Calculations on BiGa₂SbO₈ (space group Cmmm, orthorhombic) with r2SCAN+D4 yield a cell volume per atom of 11.1 Å³/atom. Calculations on BaIn2Te2Se2 (space group C2) with DFT (r2SCAN) yield a cell volume per atom of 35.3 Å³/atom. Calculations on CoNi5 (space group P4/mmm) with MEAM (force field) yield a cell volume per atom of 10.9 Å³/atom. Calculations on CuV₂Si (space group P4/mmm, tetragonal) with DFT (LDA) yield a cell volume per atom of 11.9 Å³/atom. With AM05, we obtain for NaCl-type SrO a cell volume per atom of 16.9 Å³/atom. When SrO (Fm-3m) is measured, the volume is 17.19 Å³/atom (298 K, diffraction). With hybrid DFT (HSE06), we obtain for PbSnHf₄As₆ (space group I-42m, tetragonal) (ε_biax = -0.8% in the (100) plane) a cell volume per atom of 20.1 Å³/atom. With MACE-MPA-0 (machine-learned potential), we obtain for La₂InGe₃Al₄ (space group Amm2, orthorhombic) a cell volume per atom of 22.1 Å³/atom. With DFT (r2SCAN), we obtain for AsNO (space group Cc, monoclinic) a cell volume per atom of 14.9 Å³/atom.